| crystal | space group | system | functional | remark | result | expt. |
|---|---|---|---|---|---|---|
| cubic Na3SbSe4 | - | at 4.5 GPa | DFT (PBEsol) | - | volume per atom 22 Å^3/atom | Na3SbSe4 (I-43m) at ambient pressure: volume 26.38 Å³/atom (diffraction) |
| Ge2SeTe | - | sheet, +1.5% biaxial strain in its plane | HLE17 | doubtful | valence band maximum below the vacuum level 5.6 eV | - |
| SnSiGeO6 | P1 | +2.4% biaxial strain in the (010) plane | DFT (PBEsol) | - | effective mass of electrons 0.47 mₑ | - |
| Co1 V4 Zn4 | I4/mmm | - | OFR2 | doubtful: it includes the strain energy of another functional's geometry | E_f 0.0 eV per atom | - |
| Mg1 Pb4 S1 Se4 | I4/m | at 6 GPa | PET-MAD-S 1.6 (machine-learned potential) | - | volume per atom 25 Å^3/atom | - |
| coesite (SiO2) | C2/c | -1.6% uniaxial strain along [001] | HSE06 hybrid DFT | - | length of lattice vector a 7.164 Å; unit cell dimension b 12.47 Å; unit-cell parameter c 7.068 Å; theoretical density 2.896 g/cm³; mean distance to the closest neighbouring atom 1.609 Å; minimum first-shell coordination distance d_min of Si 1.599 Å | SiO2 (coesite, C2/c): a = 7.143, c = 12.36 Å (296 K, monoclinic setting with gamma = 120 deg, X-ray diffraction, on the paper's own axes); unstrained SiO2 (α tridymite, C2/c): density 2270 kg/m³, or 2.27 g/cm³ |
| Ge4 Ir5 Ni2 | P3m1 | - | MACE-MPA-0 (machine-learned potential) | without LO-TO splitting | top zone-centre optical mode 250 cm^-1 | - |
| Ag2 Cu1 Ta1 | P4/mmm | - | DFT (PBEsol) | - | E_f 0.2 eV per atom | - |
| Pb2CoO2Cl2 | I4/mmm | - | r²SCAN+rVV10 | - | magnetic moment 0.4 μB/atom | - |
| Co5 Si3 U1 | P4/mmm | +1.5% biaxial strain in the (001) plane | HSE06 hybrid DFT | - | N(E) within ~0.2 eV of EF 0.317 states/eV per atom; spin polarization around the Fermi energy 2.18 %; maximum spin magnetic moment on a single atom 2.042 μ_B | - |
| Al3 Ga1 Se6 | Cm | - | r2SCAN meta-GGA | - | effective mass of electrons 0.42 mₑ | - |
| D019 MoCo3 | P63/mmc | -3% uniaxial strain along [1-100], other dimensions held | r2SCAN meta-GGA | - | magnetic moment 0.4 μB/atom | - |
| Mg6NiGa2 | P-62m | - | SevenNet-l3i5 (machine-learned potential) | - | volume per atom 19 Å^3/atom | - |
| Al3 Ni2 Pt1 | Cmmm | on the lattice of Ru2PtAl3 | HISS | - | theoretical bandgap 0.0 eV | - |
| Au5 Mg1 | P-62m | - | r2SCAN meta-GGA | - | theoretical bandgap 0.0 eV | - |
| Ge1 Sb3 | R-3m | on the lattice of SnSb3 | r2SCAN meta-GGA | - | theoretical bandgap 0.0 eV | - |